[PBE] Hg₂Na (space group No. 191): enthalpy of formation = -0.24 eV/atom [measured: formation enthalpy = -75.32 kJ/mol (powder, calorimetry)]